First-principles data

According to DFT-HSE06, K3InAs2 (Ibam, #72) has a calculated E_g^dir of 1.30 eV and a calculated band gap including spin-orbit coupling of 1.23 eV.
Experiment gives FeS (P-62c) a band gap of 0.04 eV (hexagonal troilite). According to DFT-r2SCAN, troilite FeS has a calculated energy gap of 0.89 eV.
At the DFT-r2SCAN level, TiGe5 (Pmma, #51) shows a formation energy from the elements of 0.06 eV per atom.
According to DFT-r2SCAN, RbTiCdAs2 (Pnma, #62) has a maximum local moment m_max of 0.80 Bohr magnetons, a magnetization of 0.09 T, an unsigned degree of spin polarisation at E_F of 100 % and a ferromagnetic stabilization energy relative to the lowest competing magnetic order of 5 meV per magnetic atom.
According to DFT-r2SCAN, Al2WO6 (P42/mnm, #136) has a volume of 9.6 Å³ per atom.
At the DFT-r2SCAN level, a Zr2Re3Zn(10-17) slab (R-3m, #166) shows a surface energy γ of 2.62 J m⁻².
At the a learned potential, on a structure that the potential relaxed and DFT didn't level, RhN3O6 (R-3, #148) shows a volume after relaxation with a machine-learning interatomic potential instead of DFT of 11.13 Å³ per atom, a formation energy from a machine-learning potential on its own relaxed structure without DFT relaxation of -0.284 eV per atom and a machine-learned force field energy above the hull of competing phases (MLFF-optimised geometry, not optimised by DFT) of 57 meV/atom.
According to DFT-r2SCAN, a K2Se2O7(001) slab (C2/c, #15) has a surface energy γ of 0.24 J m⁻².